Calculated properties

La3Pt4Sn4 (Immm, No. 71); r2SCAN meta-GGA; interband ε2 (0.5 eV): 56; interband ε2 (0.75 eV): 44; interband ε2 (1 eV): 26; interband ε2 (1.25 eV): 18; interband ε2 (1.5 eV): 13; interband ε2 (2 eV): 10
Cu2AmO2(PO4)2 (C2/m, No. 12); r2SCAN shifted to the HSE06 gap; refractive index at 589 nm (at 17° from a): 1.86; refractive index at 589 nm (along b): 2.01; refractive index at 589 nm (at 32° from c): 2.10
half-Heusler HfRhAs; r2SCAN meta-GGA; volume: 18.4 Å³ per atom
CoNi2Pt (Cm, No. 8); r2SCAN meta-GGA; energy of formation: -0.05 eV per atom
LaRh2SbP (P4/nmm, No. 129); r2SCAN meta-GGA; electrons per atom (filled shells, Sb 5s): 1.5; band centre from the Fermi level (filled shells, Sb 5s): -10.26 eV; electrons per atom (filled shells, Sb 5p): 3.3; band centre from the Fermi level (filled shells, Sb 5p): -3.83 eV; electrons per atom (filled shells, P 3p): 3.5; band centre from the Fermi level (filled shells, P 3p): -4.11 eV
KBaPS4 (Pnma); r2SCAN+rVV10; elastic constant (C44): 15.1 GPa; elastic constant (C55): 11.4 GPa; elastic constant (C66): 6.6 GPa
YNi2Al3 (P6/mmm); r2SCAN meta-GGA; elastic constant (C11): 219 GPa; elastic constant (C12): 63.7 GPa; elastic constant (C13): 72.0 GPa; elastic constant (C33): 260 GPa; elastic constant (C44): 92.4 GPa
C15H14Br2N2O3 (P-1, No. 2); HSE06 hybrid DFT; theoretical least direct gap: 3.32 eV; theoretical band gap with spin-orbit coupling: 3.29 eV
LaNiSbH2 (P6_3/mmc, No. 194); r2SCAN meta-GGA; energy of formation: -0.77 eV per atom
Ba2Cu4BiSb3 (P-4m2, No. 115); r2SCAN meta-GGA; unscreened plasma energy of free electrons: 4.46 eV; least unscreened plasma energy over polarisations: 2.24 eV; lowest plasmon: 11.96 eV; sunlight absorbed by an opaque piece: 49 %; daylight through a 10 nm film: 32 %; width of hyperbolic range: 0.27 eV
SrLa2Sb2 (P4/mbm, No. 127); r2SCAN+rVV10; energy of formation: -1.23 eV per atom
Ca2ZnSn3 (P63/mmc); r2SCAN meta-GGA; absorption of a small sphere in water (400 to 700 nm): 9.4 μm²/μm³; absorption of a small sphere in water (700 to 1350 nm): 1.7 μm²/μm³
La5Co2Zn2 (Cmce, No. 64); r2SCAN meta-GGA; permittivity at 633 nm (ε1): -6.7; permittivity at 633 nm (ε2): 24
Fr2RaU2O7 (I4/mmm, No. 139); r2SCAN+U; mean electron mass: 4.10 electron masses
Ag2GeTe2S (Cmc2_1, No. 36); r2SCAN+rVV10 shifted to the HSE06 gap; refractive index at 589 nm (along a): 3.00; refractive index at 589 nm (along b): 3.09; refractive index at 589 nm (along c): 3.12
Cs2Dy2US6 (C2/m); r2SCAN+rVV10; mean Bader charge (Cs): 0.82 e; mean Bader charge (Dy): 1.96 e; mean Bader charge (U): 2.14 e; mean Bader charge (S): -1.28 e
Y2Au2Bi (P4/mbm); r2SCAN+rVV10; width of hyperbolic range: 0.00 eV; mean interband ε2 from 800 to 2500 nm: 36
Sc2OCl2 (C2/m, No. 12); r2SCAN+rVV10; energy above hull: 13 meV/atom; cohesive energy: 5.47 eV/atom; density: 3.00 g/cm³
platinum tetraiodide (PtI4) (Pbca, No. 61); r2SCAN+rVV10; volume: 34.9 Å³ per atom [observed: volume 34.80 Å³/atom (diffraction)]
AgPu2F8 (C2/m); r2SCAN meta-GGA; net moment: 0.82 μB per atom
La3Cu4Ga2 (C2/m, No. 12); r2SCAN meta-GGA; mean Bader charge (La): 1.38 e; mean Bader charge (Cu): -0.73 e; mean Bader charge (Ga): -0.61 e
MgAgAl (Amm2, No. 38); r2SCAN meta-GGA; resistivity times mean free path along worst axis: 20.5 ×10⁻¹⁶ Ω m²
Pd(PO4)(OH) (P-1, No. 2); r2SCAN meta-GGA; mean electron mass: 2.30 electron masses
Cs5AgO2Se (P4/mmm, No. 123); r2SCAN+rVV10; distance to the next valence band: 0.00 eV
Ba8ZnGa2 (C2/m, No. 12); r2SCAN meta-GGA; plasma frequency: 1.65 eV; rms Fermi velocity: 2.50 ×10⁵ m/s; resistivity times mean free path: 48.0 ×10⁻¹⁶ Ω m²; lowest plasma frequency: 1.43 eV; highest plasma frequency: 1.92 eV; resistivity times mean free path along best axis: 36.9 ×10⁻¹⁶ Ω m²
Ni4In (I4/m, No. 87); r2SCAN meta-GGA (remark: metallic, and in good metals electrons carry most of the heat); bulk over shear modulus: 2.82; longitudinal sound speed: 5.14 km/s; transverse sound speed: 2.53 km/s; mean sound speed: 2.84 km/s; Debye temperature: 366 K; minimum lattice thermal conductivity: 1.1 W/(m K)
ErPtZn (Pnma, No. 62); r2SCAN meta-GGA; width of hyperbolic range: 0.00 eV; mean interband ε2 from 800 to 2500 nm: 41
PdAg4Au (C2/m, No. 12); r2SCAN meta-GGA; volume: 16.9 Å³ per atom
LaPdZn2In (Imm2, No. 44); r2SCAN meta-GGA; volume: 21.1 Å³ per atom
Zr6IrSn2 (P-62m); r2SCAN meta-GGA; bulk modulus: 119 GPa
CaFe2O4-type CaCo2O4; r2SCAN+U; volume: 9.3 Å³ per atom
Sc4Rh3Ga (P4/mmm); r2SCAN meta-GGA (remark: metallic, and in good metals electrons carry most of the heat); bulk over shear modulus: 2.33; longitudinal sound speed: 5.44 km/s; transverse sound speed: 2.84 km/s; mean sound speed: 3.18 km/s; Debye temperature: 368 K; minimum lattice thermal conductivity: 0.93 W/(m K)